- BiMg2VO6 [Pnma]: DFT (PBEsol) formation energy per atom -2.3 eV/atom
- NaInTe₂ [I4/mcm]: r²SCANh formation energy per atom -0.8 eV/atom
- RbSn2Br5 [I4/mcm]: revPBE formation energy per atom -1.0 eV/atom
- NbPt₃ [P2₁/m]: HSE06 hybrid DFT formation energy per atom -0.8 eV/atom
- In(OH)₃ [R3̄]: DFT-LDA formation energy per atom -1.5 eV/atom [measured: In(OH)3 (Im-3): formation enthalpy -895 kJ/mol, or -1.33 eV/atom (298 K)]
- CsCl-type TiCo: HSE06 hybrid DFT formation energy per atom -0.5 eV/atom [measured: formation enthalpy -82.6 kJ/mol (298 K, direct synthesis calorimetry)]
- Pb₃(B₃O₇)(NO₃) [Pnma]: HSE06, corrected for spin-orbit coupling formation energy per atom -1.6 eV/atom
- Cs2SnI6 [Fm-3m]: AM05 formation energy per atom -0.9 eV/atom
- NdB₆ [Pm3̄m]: LAK formation energy per atom -0.5 eV/atom [measured: formation enthalpy -327 kJ/mol (at 298 K)]
- monoclinic TlGaSe₂ [C2/c]: r2SCAN meta-GGA formation energy per atom -0.7 eV/atom
- CuSe3Br [Pmna]: SCAN formation energy per atom -0.2 eV/atom
- cubic Laves phase YFe₂: PET-OMat (a learned potential that was trained on PBE), at its own relaxed structure and not DFT's formation energy per atom 0.0 eV/atom
- K₂Te [Fm3̄m]: B3LYP formation energy per atom -1.3 eV/atom
- KBH₄ [P4₂/nmc]: PET-OMat (a learned potential that was trained on PBE), at its own relaxed structure and not DFT's formation energy per atom -0.4 eV/atom [measured: KBH4 (crystalline, Fm-3m): formation enthalpy -228.8 kJ/mol, or -0.3953 eV/atom (powder, 298.15 K)]
- Fe2GeO4 [Fd-3m]: vdW-DF-cx formation energy per atom -1.3 eV/atom
- layered LiCoO₂ [R3̄m]: r²SCAN+rVV10 formation energy per atom -1.8 eV/atom [measured: formation enthalpy -679.6 kJ/mol, or -1.761 eV/atom (powder, 300 K)]
- CsCeCdSe₃ [Cmcm]: DFT (PBEsol) formation energy per atom -1.3 eV/atom
- LiCa₃OsO₆ [R3̄c]: vdW-DF2 formation energy per atom -2.6 eV/atom
- Cd₄P₂I₃ [Pbca]: DFT-LDA formation energy per atom -0.3 eV/atom
- BiTeCl [P6₃mc]: rev-vdW-DF2 formation energy per atom -0.7 eV/atom [measured: formation enthalpy -165.2 kJ/mol (298 K, from decomposition vapour pressure data)]
- Bi₁₂SiO₂₀ [I23]: DFT (PBEsol) formation energy per atom -1.4 eV/atom
- orthorhombic CuTe: HSE06+D3 formation energy per atom -0.1 eV/atom [measured: formation enthalpy -23.5 kJ/mol (give or take 0.016, at 298 K, from the electromotive force of cells)]
- orthorhombic TiPd martensite: HSE06+D3 formation energy per atom -0.6 eV/atom
- GdPt2 [Fd-3m]: r²SCAN+rVV10, corrected for spin-orbit coupling formation energy per atom -1.1 eV/atom [measured: formation enthalpy -299.9 kJ/mol (powder, direct synthesis calorimetry)]
- Ba₃Tb₂P₄S₁₆ [Pbcn]: DFT (PBEsol) formation energy per atom -1.2 eV/atom
- U3Si [I4/mcm]: PET-OMat (a learned potential that was trained on PBE), at its own relaxed structure and not DFT's formation energy per atom -0.3 eV/atom [measured: formation enthalpy -100 kJ/mol (fluorine bomb calorimetry)]
- stannite Cu₂ZnGeSe₄ [I4̄2m]: RPBE formation energy per atom -0.3 eV/atom
- AlB2-type MnB2 [P6/mmm]: HSE06 hybrid DFT formation energy per atom -0.2 eV/atom [measured: formation enthalpy -94.2 kJ/mol (298 K)]
- A15 Nb₃Sn [Pm3̄n]: BEEF-vdW, with its ensemble's spread formation energy per atom -0.2 eV/atom [measured: NbSn0.3333 (alloy, Pm-3n): formation enthalpy -21.59 kJ/mol (298 K, Knudsen effusion mass spectrometry at high temperature)]
- YB4 [P4/mbm]: DFT (PBE) formation energy per atom -0.6 eV/atom [measured: formation enthalpy -261.7 kJ/mol (UB4 type, 298 K, reaction calorimetry with Pt)]
- AgTe [Pnma]: optB88-vdW (remark: it relaxed far from the starting structure) formation energy per atom 0.0 eV/atom
- L21 Cu₂MnAl: HSE06 hybrid DFT formation energy per atom -0.2 eV/atom